First-principles data

r²SCAN predicts that Cd3O6U in P2_1/c has a clamped-ion dielectric permittivity ε(∞) of 4.92, a lowest optical phonon frequency at Γ of 25 cm-1, a highest phonon frequency at Γ with the non-analytical term correction of 701 cm-1 and an average polar-mode frequency ⟨ω⟩ of 31 cm-1.

r²SCAN, of the electrons alone, at long wavelengths predicts that ZrO(OH)2·6H2O in P2/m has a linear birefringence of 0.177 and an index of refraction (n) of 1.577.

r²SCAN+D4 predicts that F4OU in I4/m has an average volume per atom of 15.1 Å³/atom. In the lab, F4OU (R3m) shows a volume of 15.56 Å³/atom (diffraction).

r²SCAN predicts that Au4Hg2Tl in R-3m has an average volume per atom of 22.3 Å³/atom.

r²SCAN+rVV10 gives KLu2Te6 in P4mm a net magnetic moment μ of 0.00 μB/atom.

r²SCAN+rVV10 predicts that antiperovskite AuK3O has an average volume per atom of 27.8 Å³/atom. When it is measured, the volume is 28.78 Å³/atom (diffraction).

r²SCAN predicts that delafossite AgO2Sc (temperature: 300, grain: 20) has a r2SCAN-BTE phonon thermal conductivity at 300 K, maximised over all directions of 28.85 W/mK, a κ_L (avg., isotopically pure, 300 K, r2SCAN-BTE) of 24.03 W/mK, a four-phonon contribution to the total scattering rate of heat-carrying phonons at 300 K (BTE, r2SCAN) of 15 % and a Λ_50 at 300 K (phonon BTE, r2SCAN) of 47.8 nm.

r²SCAN gives Ag5InLi2 in I4/mmm an average volume per atom of 17.1 Å³/atom.

a learned potential, quasi-harmonic to first order, on a structure that the potential relaxed and DFT didn't predicts that HgHo in Pm-3m has an α_c (300 K, MLIP) of 12.1 10⁻⁶/K.

r²SCAN gives ThCoAsH2 in P63/mmc a net magnetic moment μ of 0.00 μB/atom.

r²SCAN, harmonic gives BaBiRb in Pnma (element: Ba) an RMS displacement of Ba along one axis at 298 K (r2SCAN) of 0.154 Å.

PBEsol gives CaNiSi3 in I4mm a bulk resistivity at room temperature of 17.0 μΩ·cm.

r²SCAN predicts that InKMo2O8 in R-3 has an average volume per atom of 15.9 Å³/atom. As measured, InKMo2O8 (Pnma) has a volume of 15.81 Å³/atom (diffraction).

HSE06 predicts that COSc2 in R-3m has a computed E_g (direct) of 1.98 eV.

r²SCAN gives AgNbSiO5 in Cc an E_f of -2.42 eV/atom.

an optimally tuned hybrid (PBE-based, with a spin-orbit correction) predicts that AuLi3S2 in Ibam has a computed lowest direct band gap minus fundamental band gap from the optimally tuned hybrid of 0.00 eV.

r²SCAN gives NaLaS2 in R-3m (temperature: 300) a ratio of κ_L in the most conductive direction to that in the least conductive at 300 K (Boltzmann transport, r²SCAN) of 2.22, a wave-like tunneling fraction of the lattice thermal conductivity at 300 K from the Boltzmann transport equation with r2SCAN of 3 % and a four-phonon contribution to the total scattering rate of heat-carrying phonons at 300 K (BTE, r2SCAN) of 12 %.

r²SCAN with independent particles and HSE06's gap, where absorption reaches 1 per μm predicts that KCa4Ta3S12 in I-42d (remark: by direct transitions alone, 0.05 eV above the indirect gap) has a threshold energy hν for an absorption coefficient of 1 per micron of 3.37 eV.

PBEsol gives Cu3RhScZn in R3m an Allen–Dynes logarithmic average frequency of 15.9 meV, a London magnetic penetration depth of the defect-free crystal of 61 nm, a clean-limit coherence length of 673 nm and a λ × mean-squared phonon energy of 147 meV².

the Bethe-Salpeter equation (on r²SCAN's bands) predicts that Li6NI3 in R-3 has a S_1 exciton binding energy (BSE) of 0.497 eV, a first bright exciton energy above S_1 of 106 meV, a total oscillator strength per unit volume of the lowest-energy bright exciton of 0.44 per nm³ and an oscillator strength of the first bright exciton along its strongest polarization direction of 1.3 per nm³.

PBEsol predicts that F6GaLi3 in C2/m (remark: without LO-TO splitting) has a maximum zone-center phonon frequency (no LO-TO splitting) of 543 cm-1.

r²SCAN predicts that CaCo2O6Pt in Cmmm has a crystallographic density D_x of 7.31 g/cm3, an energy above the convex hull of competing phases of 83 meV/atom, a cohesive energy per atom of 4.91 eV/atom and a DOS(E_F) of 0.35 per eV per atom.

the Bethe-Salpeter equation (on r²SCAN's bands) predicts that F6GeTi in R-3 has a S_1 exciton binding energy (BSE) of 1.015 eV, a first bright exciton energy above S_1 of 0.000 meV, a total oscillator strength per unit volume of the lowest-energy bright exciton of 0.82 per nm³, an oscillator strength of the first bright exciton along its strongest polarization direction of 2.4 per nm³ and a singlet–triplet exchange splitting of the lowest exciton of 69.7 meV.

HSE06 predicts that GeS2 in Ibam has a computed E_g (direct) of 3.13 eV.

r²SCAN gives MoO12Ti3Y2 in P-1 an average volume per atom of 11.5 Å³/atom.

r²SCAN gives HfMoSi in P4/nmm a crystallographic density D_x of 10.03 g/cm3, an energy above the convex hull of competing phases of 127 meV/atom, a cohesive energy per atom of 6.17 eV/atom and a DOS(E_F) of 0.57 per eV per atom.

r²SCAN predicts that CaDyH6Re in F-43m has a crystallographic density D_x of 7.17 g/cm3 and an energy above the convex hull of competing phases of -82 meV/atom.

r²SCAN predicts that B2Ga2Th in I4/mmm has an average volume per atom of 14.8 Å³/atom.

r²SCAN predicts that CaTl2Pb in P4/mmm has a solar-weighted absorptance of a planar surface of 18 %, a plasmonic FOM (−Re ε/Im ε) at 532 nm of 1.75, an optical reflectance for 532 nm light of 79 %, a luminous transmittance in daylight (10 nm film) of 27 %, a polarised reflectance contrast ΔR at 532 nm of 4 points and a plasma frequency anisotropy ω_p,mid/ω_p,max along the principal axes of 0.98.

HSE06 predicts that Hg3GaSn2F9 in P-1 has a computed band gap of 2.12 eV.

G₀W₀@r²SCAN predicts that Li3NbO4 in Cmcm (start: r²SCAN) has a minimum direct gap from r²SCAN-based G₀W₀ of 5.16 eV and a direct QP gap minus fundamental QP gap (G_0W_0 from r2SCAN) of 0.10 eV.

r²SCAN+rVV10 gives ClSeY in Pmmn a hole effective mass in the heaviest direction of 30.72 m0, an energy separation between the highest and second-highest valence bands at the VBM k-point of 0.21 eV, a smallest vertical gap to the next band up among states near the conduction band edge of 0.00 eV, a minimum splitting between the top two valence bands near the VBM of 0.13 eV, a splitting between the spin-up and spin-down conduction band minima of 0.00 eV and a depth of the highest opposite-spin valence state below the valence band maximum of 0.00 eV.